{"formula": "Ba₂B₆O₁₃H₄", "sg": "P2₁, no. 4", "xc": "RPBE", "formation energy from the elements [eV per atom]": -2.12}
{"formula": "pyrochlore yttrium dititanate", "xc": "SCAN", "isotropic shear modulus [GPa]": 112, "tensile modulus (isotropic) [GPa]": 284, "aggregate Poisson's ratio": 0.268, "stiffness matrix element C11 [GPa]": 363, "stiffness matrix element C12 [GPa]": 124, "stiffness matrix element C13 [GPa]": 124, "measured": "C11 = 329.5 GPa (single crystal, resonant ultrasound spectroscopy)"}
{"formula": "CsCl-type ZnTm", "xc": "vdW-DF3-opt2", "stiffness matrix element C33 [GPa]": 98.5, "stiffness matrix element C44 [GPa]": 48.3, "stiffness matrix element C66 [GPa]": 48.3, "measured": "C44 = 52.2 GPa (300 K)"}
{"formula": "Mo₃Zn₂O₈", "sg": "P6₃mc, no. 186", "xc": "revTPSS", "formation energy from the elements [eV per atom]": -1.77}